Calculated properties

Q: What does r2SCAN give for BeSiS3 in No. 20?
A: The mean atomic volume is 18 Å³ per atom.

Q: What does AMSET without the carriers' screening of phonons (r²SCAN's bands fitted to HSE06's, with spin-orbit coupling) give for CdTe3 in No. 15 (temperature: 600, bands: hse06, carriers: holes, doping: 19)?
A: The μh (AMSET, 600 K) is 52 cm2/V·s, the μh (AMSET, 600 K, second-best axis) is 47 cm2/V·s, the polar optical phonon (POP) fraction of intrinsic hole scattering at 600 K is 93 %, the hole POP scattering rate at 600 K (undoped crystal) is 85.3 per ps, the AMSET-calculated mobility at 600 K for a hole concentration of 10¹⁹ cm⁻³ is 49 cm2/V·s and the σ (p = 10¹⁹ cm⁻³, 600 K, AMSET) is 80 S/cm.

Q: What does PBEsol give for Nb6AlSb in No. 200?
A: The K0 is 176 GPa.

Q: What does r2SCAN give for PdAu3Sb4 in No. 164?
A: The total magnetic moment per atom is 0.0 Bohr magnetons per atom.

Task: estimate the HSE06 result for ScGa2RhO6 in P-3m1 (temperature: 300).
Answer: HSE06 BTE lattice thermal conductivity κL in the best-conducting direction at room temperature 32.43 W m⁻¹ K⁻¹, average lattice thermal conductivity without isotope scattering at room temperature from the Boltzmann transport equation using HSE06 28.20 W m⁻¹ K⁻¹, Γ_4ph/Γ_total of heat-carrying modes (300 K, BTE, HSE06) 4.3 %, MFP below which phonons contribute 50% of κ_lat at room temperature (HSE06, BTE) 96.8 nm, lattice thermal conductivity κa at room temperature (Boltzmann transport, HSE06 hybrid functional) 32.43 W m⁻¹ K⁻¹ and κL along b at room temperature (BTE, HSE06) 32.43 W m⁻¹ K⁻¹

Task: estimate the r²SCAN, from the Fermi surface result for RbKBi2O6 in No. 123.
Answer: average unscreened plasma frequency 2.50 eV

Q: What does r2SCAN give for CuIn3Se5 in No. 1?
A: The r2SCAN electronic dielectric constant is 8.56.

Task: estimate the r2SCAN result for Sc11ZrO16 in No. 139.
Answer: elastic shear modulus 121 GPa and tensile modulus 301 GPa

Q: What does r²SCAN+rVV10 give for KHf2SbS6 in P-31m?
A: The total magnetic moment per atom is 0.0 Bohr magnetons per atom.

Q: What does r²SCAN+rVV10 give for NaBi3S5 in C2/c?
A: The elastic shear modulus is 25 GPa and the tensile modulus is 62 GPa.

Q: What does r2SCAN give for Al2WCN2 in P3m1?
A: The width of the transparency window above the lowest plasmon is 0.00 eV, the bandwidth of hyperbolic dispersion is 0.69 eV, the CIELAB chroma C*ab is 11, the lightness L* is 51, the colour coordinate a* is 10 and the CIELAB yellow-blue coordinate b* is -5.

Task: estimate the G0W0 from r²SCAN result for Hf3TaC4 in No. 221.
Answer: excited-electron lifetime at 2 eV from one-shot GW 9.6 fs, inelastic mean free path of electrons at 2 eV from one-shot GW 7.4 nm, inelastic mean free path of electrons at 5 eV from one-shot GW 1.4 nm, G0W0 hole lifetime at 2 eV 18.9 fs and hot-hole inelastic mean free path λh at 2 eV from one-shot GW 14.5 nm

Task: estimate the HSE06 result for Mg2MnNb2O8 in No. 15.
Answer: MFP below which phonons contribute 50% of κ_lat at room temperature (HSE06, BTE) 23.3 nm and Γ_4ph/Γ_total of heat-carrying modes (300 K, BTE, HSE06) 6.0 %

Task: estimate the r2SCAN result for Ni5Ir in No. 12.
Answer: K0 236 GPa

Task: estimate the r2SCAN result for TeSe2 in No. 2.
Answer: mean atomic volume 30 Å³ per atom

Q: What does r²SCANh give for InPaO3 in No. 160 (spin-restricted)?
A: The calculated bandgap is 2.7 eV.

Task: estimate the r2SCAN result for AgNbO3 in No. 161.
Answer: calculated minimum direct band gap 2.51 eV and calculated SOC-corrected band gap 2.32 eV
In the lab, AgNbO3 (Pbcm) shows an optical gap of 2.8 eV (roughly, at an unstated temperature, by optical absorption, on a polycrystal). In the lab, AgNbO3 (phase not stated) shows a band gap of 2.86 eV.

Task: estimate the G0W0 from r²SCAN result for SnF3 in No. 167.
Answer: reduction in band dispersion at EF by G₀W₀ corrections to r²SCAN 1 %, width of the occupied bands in r²SCAN-based single-shot GW 3.46 eV and quasiparticle renormalization factor Z at EF from G₀W₀ on top of r²SCAN 0.59

Q: What does PBEsol give for Ca2CdAs2 in No. 36 (carriers: electrons, per-atom: 0.05)?
A: The SC transition temperature (electron-doped, 0.05 e⁻/atom) is 1.2 K, the superconducting Tc from an anisotropic calculation with 0.05 excess electrons/atom is 1.5 K, the λep (electron-doped, 0.05 e⁻/atom) is 0.49 and the logarithmically averaged phonon energy ħω_log with 0.05 added electrons per atom is 10.8 meV.

Q: What does HSE06 give for ScMo(BO3)2 in R-3?
A: The calculated minimum direct band gap is 3.68 eV, the calculated SOC-corrected band gap is 3.62 eV, the mass per unit volume is 4.29 g cm⁻³ and the formation energy with respect to competing phases is 6 meV atom⁻¹.

Q: What does r2SCAN give for Ca4Ir6O19 in No. 197?
A: The K0 is 93 GPa.

Q: What does r²SCAN+rVV10 give for Hf(TeO3)2 in No. 14?
A: The total magnetic moment per atom is 0.0 Bohr magnetons per atom.

Task: estimate the HSE06 result for MgSnVO3F3 in No. 29.
Answer: calculated minimum direct band gap 3.03 eV

Q: What does r2SCAN give for a (010) slab of RbTiF5 in No. 74?
A: The surface formation energy is 0.2 J m⁻².